Calculated properties

Compound  Symmetry  System  Functional  Remark  Result  measured
Fe3C  P6322  -0.75% biaxial strain in the (0001) plane  DFT-PBEsol  -  unit-cell edge length a 4.547 angstrom; c-axis lattice parameter 4.284 angstrom; crystallographic density D_x 7.773 g/cm^3; mean nearest-neighbour distance 1.884 angstrom; minimum first-shell distance around Fe 1.884 angstrom; longest Fe bond length in the first coordination shell 1.884 angstrom  unstrained Fe3C (Pnma): density = 7694 kg/m³ (298 K); unstrained Fe3C (ε, P6322): a = 4.77, c = 4.35 Å
Ti2W5  C2/m  -  DFT (r2SCAN)  -  unit-cell edge length a 10.03 angstrom; lattice constant b 3.173 angstrom; c-axis lattice parameter 7.105 angstrom; crystallographic density D_x 15.05 g/cm^3; mean nearest-neighbour distance 2.712 angstrom; β angle of the conventional unit cell 97.95 degrees  -
C5H13N3O3  P-1  +2% equibiaxial strain in (001)  r2SCAN+D3(BJ)  -  unit-cell edge length a 6.543 angstrom; lattice constant b 6.816 angstrom; c-axis lattice parameter 10.16 angstrom; crystallographic density D_x 1.266 g/cm^3; mean nearest-neighbour distance 1.109 angstrom; minimum first-shell distance around C 1.089 angstrom  C5H13N3O3 (P-1): a = 6.439, b = 6.765, c = 10.527 Å (single crystal, 120 K, single-crystal X-ray diffraction, on the paper's own axes)
ErAgTe2  P-421m  at 4 GPa  DFT-PBEsol  -  unit-cell edge length a 6.730 angstrom; crystallographic density D_x 8.522 g/cm^3; mean nearest-neighbour distance 2.840 angstrom; minimum first-shell distance around Ag 2.820 angstrom; longest Ag bond length in the first coordination shell 2.820 angstrom; relative volume variation -8.626 %  ErAgTe2 (tetragonal, AgGdTe2 type, P-421m) at ambient pressure: density = 7.6 g/cm³ (single crystal, X-ray)
WSe2  P-6m2  -3% biaxial strain in the (0001) plane  HSE06+D3  -  unit-cell edge length a 3.168 angstrom; c-axis lattice parameter 20.50 angstrom; crystallographic density D_x 9.554 g/cm^3; mean nearest-neighbour distance 2.497 angstrom; minimum first-shell distance around W 2.497 angstrom; longest W bond length in the first coordination shell 2.497 angstrom  unstrained WSe2 (hexagonal, P63/mmc): density = 9 g/cm³
Pt2Ni3B2  C2/m  at 3 GPa  DFT (r2SCAN)  -  unit-cell edge length a 7.993 angstrom; lattice constant b 3.016 angstrom; c-axis lattice parameter 6.513 angstrom; crystallographic density D_x 13.46 g/cm^3; mean nearest-neighbour distance 2.091 angstrom; minimum first-shell distance around Pt 2.216 angstrom  -
IrCo6Ni5  Cmmm  -  DFT (r2SCAN)  -  unit-cell edge length a 3.564 angstrom; lattice constant b 10.28 angstrom; c-axis lattice parameter 7.233 angstrom; crystallographic density D_x 10.52 g/cm^3; mean nearest-neighbour distance 2.449 angstrom  -
Tl2Cu2ZrSe4  C2/m  -0.5% biaxial strain in the (001) plane  hybrid DFT (HSE06)  -  unit-cell edge length a 14.37 angstrom; lattice constant b 3.920 angstrom; c-axis lattice parameter 7.991 angstrom; crystallographic density D_x 7.346 g/cm^3; mean nearest-neighbour distance 2.643 angstrom; minimum first-shell distance around Se 2.435 angstrom  -
BaEuCu2Se2F2  P4mm  -2% equibiaxial strain in (001)  DFT-PBEsol  -  unit-cell edge length a 3.983 angstrom; c-axis lattice parameter 9.053 angstrom; crystallographic density D_x 7.082 g/cm^3; mean nearest-neighbour distance 2.486 angstrom; minimum first-shell distance around F 2.454 angstrom; longest F bond length in the first coordination shell 2.816 angstrom  -
GeS (germanium monosulfide)  Imma  at 3 GPa  r2SCAN+D3(BJ)  -  unit-cell edge length a 3.392 angstrom; lattice constant b 3.997 angstrom; c-axis lattice parameter 13.89 angstrom; crystallographic density D_x 3.693 g/cm^3; mean nearest-neighbour distance 2.219 angstrom; minimum first-shell distance around Ge 2.219 angstrom  GeS (amorphous) at ambient pressure: density = 3.31 g/cm³ (red-brown form, specific gravity)
Pd2Au3AgIn3  P-62m  at 10 GPa  DFT (r2SCAN)  -  unit-cell edge length a 7.760 angstrom; c-axis lattice parameter 2.928 angstrom; crystallographic density D_x 13.66 g/cm^3; mean nearest-neighbour distance 2.772 angstrom; minimum first-shell distance around Ag 2.742 angstrom; longest Ag bond length in the first coordination shell 2.928 angstrom  -
Rh6Pt  C2/m  -  DFT (r2SCAN)  -  unit-cell edge length a 8.540 angstrom; lattice constant b 3.819 angstrom; c-axis lattice parameter 6.045 angstrom; crystallographic density D_x 13.83 g/cm^3; mean nearest-neighbour distance 2.673 angstrom; β angle of the conventional unit cell 98.14 degrees  -
As2Se3 (arsenic selenide)  C2/m  -1% strain applied along the [010] axis  HSE06+D3  -  unit-cell edge length a 13.80 angstrom; lattice constant b 3.668 angstrom; c-axis lattice parameter 9.549 angstrom; crystallographic density D_x 5.332 g/cm^3; mean nearest-neighbour distance 2.453 angstrom; minimum first-shell distance around Se 2.403 angstrom  As2Se3 (C2/m): a = 13.37, b = 3.73, c = 9.31 Å (powder, diffraction, on the paper's own axes); unstrained As2Se3 (amorphous): density = 4.55 g/cm³
HfMnC  P-62m  -1.6% equibiaxial strain in (0001)  DFT (r2SCAN)  -  unit-cell edge length a 6.010 angstrom; c-axis lattice parameter 3.108 angstrom; crystallographic density D_x 12.58 g/cm^3; mean nearest-neighbour distance 2.261 angstrom; minimum first-shell distance around Mn 2.123 angstrom; longest Mn bond length in the first coordination shell 2.634 angstrom  -
PbCuF4  C2/m  -  DFT (r2SCAN)  -  unit-cell edge length a 6.019 angstrom; lattice constant b 5.751 angstrom; c-axis lattice parameter 5.413 angstrom; crystallographic density D_x 6.315 g/cm^3; mean nearest-neighbour distance 1.997 angstrom; β angle of the conventional unit cell 103.3 degrees  -
Ti2GaC  R3m  +1% strain applied along the [1-100] axis  DFT (r2SCAN)  -  unit-cell edge length a 3.081 angstrom; c-axis lattice parameter 20.15 angstrom; crystallographic density D_x 5.369 g/cm^3; mean nearest-neighbour distance 2.285 angstrom; minimum first-shell distance around Ti 2.091 angstrom; longest Ti bond length in the first coordination shell 2.132 angstrom  -
CaLaPd2As2  P-3m1  -2.25% biaxial strain in the (0001) plane  DFT (r2SCAN)  -  unit-cell edge length a 4.216 angstrom; c-axis lattice parameter 8.303 angstrom; crystallographic density D_x 7.038 g/cm^3; mean nearest-neighbour distance 2.680 angstrom; minimum first-shell distance around Ca 3.149 angstrom; longest Ca bond length in the first coordination shell 3.208 angstrom  -
RbTaP2O8  C2/m  +0.5% uniaxial strain along [001]  hybrid DFT (HSE06)  -  unit-cell edge length a 8.767 angstrom; lattice constant b 5.218 angstrom; c-axis lattice parameter 8.634 angstrom; crystallographic density D_x 3.840 g/cm^3; mean nearest-neighbour distance 1.682 angstrom; minimum first-shell distance around Ta 1.935 angstrom  -
CuCr4AlSe8  F-43m  -  DFT-PBEsol  -  unit-cell edge length a 10.37 angstrom; crystallographic density D_x 5.543 g/cm^3; mean nearest-neighbour distance 2.422 angstrom; minimum first-shell distance around Al 2.413 angstrom; longest Al bond length in the first coordination shell 2.413 angstrom  -
MnAgCu2  R-3m  at 5 GPa  DFT (r2SCAN)  -  unit-cell edge length a 4.227 angstrom; c-axis lattice parameter 10.38 angstrom; crystallographic density D_x 8.989 g/cm^3; mean nearest-neighbour distance 2.587 angstrom; minimum first-shell distance around Mn 2.587 angstrom; longest Mn bond length in the first coordination shell 2.603 angstrom  -
Ga4Al4P5As3  Pmm2  -  DFT (r2SCAN)  -  unit-cell edge length a 3.920 angstrom; lattice constant b 7.840 angstrom; c-axis lattice parameter 11.06 angstrom; crystallographic density D_x 3.743 g/cm^3; mean nearest-neighbour distance 2.385 angstrom; minimum first-shell distance around As 2.432 angstrom  -
In4GaP5  I-4  -  DFT (r2SCAN)  -  unit-cell edge length a 9.187 angstrom; c-axis lattice parameter 5.817 angstrom; crystallographic density D_x 4.626 g/cm^3; mean nearest-neighbour distance 2.462 angstrom  -
Ge3C2  I-4m2  -  r2SCAN+rVV10  -  unit-cell edge length a 2.915 angstrom; c-axis lattice parameter 35.60 angstrom; crystallographic density D_x 5.310 g/cm^3; mean nearest-neighbour distance 1.991 angstrom; minimum first-shell distance around C 1.691 angstrom; longest C bond length in the first coordination shell 1.931 angstrom  -
C4H7BrINTe2  Cc  +2% strain applied along the [001] axis  hybrid DFT (HSE06)  -  unit-cell edge length a 18.82 angstrom; lattice constant b 6.528 angstrom; c-axis lattice parameter 13.61 angstrom; crystallographic density D_x 2.930 g/cm^3; mean nearest-neighbour distance 1.471 angstrom; minimum first-shell distance around H 1.085 angstrom  -
ErTiSi  P4/nmm  +1.6% equibiaxial strain in (110)  DFT-PBEsol  -  unit-cell edge length a 3.999 angstrom; c-axis lattice parameter 7.648 angstrom; crystallographic density D_x 6.606 g/cm^3; mean nearest-neighbour distance 2.753 angstrom; minimum first-shell distance around Si 2.674 angstrom; longest Si bond length in the first coordination shell 3.280 angstrom  unstrained ErTiSi (P4/nmm): a = 4.003 Å (powder X-ray diffraction)
Zr2TaS5Te  Cm  -  r2SCAN+D3(BJ)  -  unit-cell edge length a 18.76 angstrom; lattice constant b 3.588 angstrom; c-axis lattice parameter 6.215 angstrom; crystallographic density D_x 5.170 g/cm^3; mean nearest-neighbour distance 2.540 angstrom; β angle of the conventional unit cell 90.22 degrees  -
Ti2MnIr2CoAl2  P-4m2  -  DFT-PBEsol  -  unit-cell edge length a 4.193 angstrom; c-axis lattice parameter 5.954 angstrom; crystallographic density D_x 10.28 g/cm^3; mean nearest-neighbour distance 2.561 angstrom  -
YLuH2O2S2  Pm  +2.4% biaxial strain in the (001) plane  DFT (r2SCAN)  -  unit-cell edge length a 5.536 angstrom; lattice constant b 3.971 angstrom; c-axis lattice parameter 6.212 angstrom; crystallographic density D_x 4.850 g/cm^3; mean nearest-neighbour distance 1.747 angstrom; minimum first-shell distance around O 0.973 angstrom  -
La2Au3Al4Ge  P-4m2  -  DFT (r2SCAN)  -  unit-cell edge length a 4.461 angstrom; c-axis lattice parameter 10.39 angstrom; crystallographic density D_x 8.424 g/cm^3; mean nearest-neighbour distance 2.719 angstrom  -
CoPd2NiSi4  Pm  -  DFT (r2SCAN)  -  unit-cell edge length a 7.983 angstrom; lattice constant b 3.326 angstrom; c-axis lattice parameter 8.022 angstrom; crystallographic density D_x 6.936 g/cm^3; mean nearest-neighbour distance 2.322 angstrom; β angle of the conventional unit cell 95.41 degrees  -
C8H22N2O20  P-1  at 1.5 GPa  rVV10  doubtful: the cell's symmetry or starting geometry may have kept it from a lower structure  unit-cell edge length a 5.840 angstrom; lattice constant b 7.042 angstrom; c-axis lattice parameter 10.30 angstrom; crystallographic density D_x 1.864 g/cm^3; mean nearest-neighbour distance 1.137 angstrom; minimum first-shell distance around C 1.243 angstrom  C8H22N2O20 (P-1): a = 6.237, b = 7.194, c = 10.475 Å (single crystal, 100 K, single-crystal X-ray diffraction, on the paper's own axes)
HfTi7O16  P1  +2% strain applied along the [001] axis  DFT (r2SCAN)  -  unit-cell edge length a 5.151 angstrom; lattice constant b 5.456 angstrom; c-axis lattice parameter 9.466 angstrom; crystallographic density D_x 4.804 g/cm^3; mean nearest-neighbour distance 1.901 angstrom; minimum first-shell distance around Ti 1.856 angstrom  -